DFT results

orthorhombic potassium cyanide in Pmmn by hybrid DFT (HSE06) → theoretical minimum direct energy gap 7.134 eV
aluminum orthoniobate (AlNbO₄) in I-4m2 by DFT (r2SCAN) → theoretical minimum direct energy gap 2.254 eV
CsLuSe₂ in P6₃/mmc by hybrid DFT (HSE06) → theoretical minimum direct energy gap 3.337 eV
BaCu2O2 in I41/amd, +2.25% shear strain between [001] and [100] by r²SCAN+D3(BJ) → theoretical minimum direct energy gap 1.586 eV
zirconium(IV) selenide (ZrSe₂) in R-3m, 3 GPa by r²SCAN0 → theoretical minimum direct energy gap 2.536 eV [measured: ZrSe2 (P-3m1) at ambient pressure: smallest direct gap = 1.61 eV]
mercuric molybdate (HgMoO₄) in C2/c, biaxial ε∥ = +2.4%, (100) plane by WC → theoretical minimum direct energy gap 2.594 eV
HfZr₂C₃ in P3m1, biaxial ε∥ = -1.6%, (0001) plane by DFT (r2SCAN) → theoretical minimum direct energy gap 0.647 eV
BeCd₂ZnSe₄ in R3m by DD-r²SCANH → theoretical minimum direct energy gap 2.283 eV
ordered Mg₀.₅Zn₀.₅O in P-4m2, 10 GPa by HLE16 → theoretical minimum direct energy gap 4.241 eV [measured: Mg0.5Zn0.5O (alloy, P63mc): band gap = 4.5 eV (film)]
CsRbAgSb in Ama2, biaxial ε∥ = +1.5%, (001) plane by rSCAN → theoretical minimum direct energy gap 1.450 eV
NaKS in P4/nmm by PBEsol+D3(BJ) → theoretical minimum direct energy gap 2.175 eV
Ca₂AlTaO₆ in Fm-3m, at the lattice parameters of Sr₂AlTaO₆ by hybrid DFT (HSE06) → theoretical minimum direct energy gap 5.130 eV